Calculated properties

PBEsol gives Y$_2$IrPd$_3$ (space group R$\bar{3}$m) a volume of 17.9 Å^3/atom.

r²SCAN gives In$_2$CoSn (space group F$\bar{4}$3m) a volume of 20.4 Å^3/atom.

PET-OMat-S (machine-learned potential) gives Ag3Sn (space group P63/mmc) (-1.6% biaxial strain in the (10-10) plane) a volume of 19.3 Å^3/atom. In experiments on unstrained Ag3Sn (Pmmn), the volume is 18.49 Å³/atom (diffraction).

r²SCAN predicts that Sr2WTiO6 (space group C2/m) (-1.6% uniaxial strain along [100]) has a volume of 12.3 Å^3/atom.